First-principles data

Sc$_{6}$YInO$_{12}$ (R$\bar{3}$)
functional: r²SCAN
formation energy per atom: -3.55 eV atom⁻¹

Cd2Sn2AsSb3 (C2), +3% uniaxial strain along [100], other dimensions held
functional: r²SCAN
⟨d$_{NN}$⟩: 2.749 Å
shortest bond length from Sn to its first coordination sphere: 2.690 Å
d$_{max}$ from Sn to its first coordination shell: 2.858 Å

RbAgCdTe$_{2}$ (I$\bar{4}$m2)
functional: PBEsol
θ$_{D}$ from the mean sound velocity: 124.0 K

Heusler NbCo$_{2}$Al (Fm$\bar{3}$m), +0.8% (001) biaxial strain
functional: r²SCAN+SOC
net magnetic moment μ: 0.50 μB per atom
experiment: unstrained NbCo2Al (L2_1, Fm-3m): saturation moment per atom 0.338 μB

YPtSn (P63mc)
functional: SCAN+rVV10
average DOS within approximately ±0.2 eV of the Fermi level: 0.553 states/eV per atom

MgY$_{2}$F$_{8}$ (C2/m), uniaxial strain ∥ [010]: +3%, transverse dimensions constant
functional: r²SCAN+D3(BJ)-ATM
energy difference ΔE with respect to the unstrained lattice: 7.695 meV per atom
uniaxial tensile stress (negative in compression): 6.178 GPa

Ga4PAs2Sb (I-4)
functional: SevenNet-0 (machine-learned potential)
wavenumber of the lowest-lying optical phonon at the Brillouin zone centre (negative if imaginary): 75.76 cm-1

GaIn$_{3}$PAs$_{3}$ (Pmm2)
functional: HSE06
theoretical bandgap energy: 0.64 eV

CaCuGa$_{2}$Ge (I4mm)
functional: PBEsol
remark: without LO-TO splitting
highest phonon wavenumber at q = 0 (without LO–TO splitting): 248 cm-1

Ta$_{3}$Mo$_{5}$ (P$\bar{4}$m2)
functional: r²SCAN
formation energy per atom: -0.11 eV atom⁻¹

Cu$_{2}$ZnCl$_{4}$ (P$\bar{4}$2m)
functional: r²SCAN
remark: without LO-TO splitting
highest phonon wavenumber at q = 0 (without LO–TO splitting): 284 cm-1

CaIn2Te4 (I-4)
functional: PBEsol
θ$_{D}$ from the mean sound velocity: 109.2 K

Ba$_{2}$Ca$_{2}$SiGeTe$_{8}$ (Pm)
functional: PBEsol
volume: 33.6 Å³ per atom

SrZrF$_{6}$ (P312)
functional: r²SCAN
remark: without LO-TO splitting
highest phonon wavenumber at q = 0 (without LO–TO splitting): 596 cm-1

ZrSnS$_{4}$ (P2/m)
functional: rVV10
wavenumber of the lowest-lying optical phonon at the Brillouin zone centre (negative if imaginary): 32.04 cm-1

cubic perovskite SrSiO$_{3}$, under uniaxial strain of -2.4% in the [110] direction
functional: rigid-ion Morse (force field)
energy difference ΔE with respect to the unstrained lattice: 4.531 meV per atom
uniaxial tensile stress (negative in compression): -5.947 GPa

Sr$_{2}$CaSb$_{2}$ (Cmc2$_{1}$)
functional: r²SCAN+rVV10
orientationally averaged effective hole mass (harmonic average): 0.644 m_e

delafossite ScCuO$_{2}$ (R$\bar{3}$m)
functional: r²SCAN
volume: 12.7 Å³ per atom
experiment: volume 12.75 Å³/atom (diffraction)

Y4Rh4Pb3Si (I4mm)
functional: PET-OMat-S (machine-learned potential)
formation energy per atom: -0.64 eV atom⁻¹

chalcopyrite-type ZnSnSb$_{2}$
functional: PBEsol
formation energy per atom: -0.02 eV atom⁻¹

GaAl$_{5}$N$_{5}$As (Cm)
functional: PBEsol
volume: 12.1 Å³ per atom

SrPbCd2O2S2 (P3m1), with the lattice vectors of SrPbZn2O2S2
functional: HSE03
theoretical minimum direct band gap: 3.039 eV

wurtzite AlAs (P6$_{3}$mc)
functional: LDA
energy difference ΔE with respect to the zincblende phase: 5.06 meV per atom

antiferroelectric KCN
functional: PBEsol
remark: without LO-TO splitting
highest phonon wavenumber at q = 0 (without LO–TO splitting): 2119 cm-1